First-principles data

We ran the learned potential PET-MAD (on structures that it relaxed and DFT didn't) on layered perovskite LiLaTiO₄ (ion: Li, by: vacancy) and found that its Li vacancy migration barrier from a machine-learned potential is 0.43 eV.
We ran r2SCAN on KLiCoO2 [P21/c] and found that its density is 3.44 g/cm³, its ΔE vs. competing phases is 75 meV/atom and its cohesive energy (E_coh) is 4.05 eV/atom.
We ran r2SCAN on Mn₂Rh₅CuSb₂ [R3m] and found that its maximum on-site magnetic moment is 3.99 μ_B, its net magnetization is 0.80 T, its abs((N_↑ − N_↓)/(N_↑ + N_↓)) at EF is 45 % and its energetic preference for ferromagnetism over the lowest-lying alternative ordering is 19 meV per magnetic atom.
When colquiriite-type LiCaCrF₆ is calculated with r2SCAN, the cathode specific energy vs. Li metal is 653 Wh/kg.
We ran DFT (r²SCAN) on perovskite KVF₃ [Pm3̄m] (start: r²SCAN) and found that its starting DFT (r2SCAN) gap for G0W0 is 2.28 eV.
When MgBeF₄ [P6₂22] is calculated with r2SCAN, the formation energy is -3.6 eV/atom.
We ran r2SCAN on Mn₂AsSe [I4₁/amd] and found that its average volume per atom is 19 Å³ per atom.
We ran r2SCAN on SrEuGa4H4 [P-3m1] and found that its net spin moment is 0.7 Bohr magnetons per atom.
We ran PBE on Cs₄CuO₄ [C2/m] and found that its density is 4.74 g/cm³, its ΔE vs. competing phases is 63 meV/atom and its cohesive energy (E_coh) is 3.03 eV/atom.
When Tl4SnTeS2 [I4/mcm] (no spin) is calculated with r2SCAN, the density is 8.05 g/cm³ and the cohesive energy (E_coh) is 2.83 eV/atom.
When Ti₃O₅ [C2/m] (compare: mixture) is calculated with PBEsol, the GGA-PBEsol atomic volume is 10.46 Å³ per atom and the PBEsol formation energy is -3.049 eV/atom. In the lab, Ti3O5 (Cmcm) shows a volume of 10.77 Å³/atom (diffraction). In the lab, Ti3O5 (monoclinic, C2/m) shows a formation enthalpy of -2461 kJ/mol (298 K).
We ran r²SCAN+U on Ba₃CrO₅ [P4/mbm] and found that its formation energy is -2.7 eV/atom.
We ran r²SCAN+rVV10 on Li6AsTeI [Cmcm] and found that its density is 3.15 g/cm³, its ΔE vs. competing phases is 27 meV/atom and its cohesive energy (E_coh) is 2.89 eV/atom.
We ran PBEsol+DMFT at 600 K with a fixed double counting on TaFe₃ [P4̄m2] (double counting: fixed, kelvin: 600) and found that its smaller of the magnetic-ion shares of the valence and conduction band edge states in DMFT, taken as 0 when no gap exists or a wide band sets it is 0.0 %.
We ran r2SCAN on KZn₄SbO₇ [P6₃mc] and found that its formation energy is -1.7 eV/atom.
We ran r²SCAN+U with independent particles and r²SCAN+U's gap, where absorption reaches 1 per μm on Li₂CrO₃ [C2/c] (gap: own, wavelength: 589, thickness: 500) (remark: by direct transitions alone, 0.39 eV above the indirect gap) and found that its photon energy at which the absorption coefficient reaches 1 μm⁻¹ is 2.26 eV.